{"formula": "tetragonal ordered W0.5Mo0.5Pt", "sg": "P4/mmm", "xc": "DFT-PBEsol", "elastic tensor component C13 [GPa]": 216.6, "elastic tensor component C33 [GPa]": 507.3, "elastic tensor component C44 [GPa]": 205.4, "VRH Poisson's ratio": 0.280, "polycrystalline P-wave velocity [km/s]": 5.347, "polycrystalline shear wave velocity [km/s]": 2.956}
{"formula": "triclinic ordered MgAs0.5P3.5", "sg": "P1", "xc": "hybrid DFT (HSE06)", "average volume per atom [Å³ per atom]": 20.0}
{"formula": "Sc2Pt8P", "sg": "P4/mmm", "case": "at 4.5 GPa", "xc": "DFT (r2SCAN)", "electronic DOS in a window of about ±0.4 eV centered on the Fermi energy [states/eV per atom]": 0.361}
{"formula": "BaAg2HfSe4", "sg": "I222", "xc": "PET-OMAD-S (machine-learned potential)", "remark": "without LO-TO splitting", "maximum zone-center phonon frequency (no LO-TO splitting) [1/cm]": 229}
{"formula": "B2 RhIn", "xc": "DFT-PBEsol", "average volume per atom [Å³ per atom]": 16.2, "measured": "volume = 16.32 Å³/atom (diffraction)"}
{"formula": "hexagonal SiSe2", "sg": "P6_3/mmc", "xc": "BEEF-vdW", "remark": "doubtful: it relaxed to a cell whose proportions differ from the given one's by over 8%", "formation energy from the elements [eV per atom]": 0.11, "measured": "SiSe2 (phase not stated): formation enthalpy = -177.6 kJ/mol (single crystal, 298.15 K, fluorine combustion calorimetry)"}
{"formula": "La2MnZnAs2S2", "sg": "P-4m2", "xc": "DFT (r2SCAN)", "net magnetization [Bohr magnetons per atom]": 0.00}
{"formula": "trigonal Hf3S5Te", "sg": "P3m1", "case": "+4.5% shear strain between [11-20] and [0001]", "xc": "DFT (LDA)", "theoretical band-gap energy [eV]": 0.00}